Computed values

Compound & Symmetry & System & Theory & Volume [Å³/atom] & experimental value \\
\hline
CaFeSi2O6 & C2/c & +2% biaxial strain in the (100) plane & DFT (PBEsol) & 11.3 & unstrained CaFeSi2O6 (C2/c): volume = 11.25 Å³/atom (diffraction) \\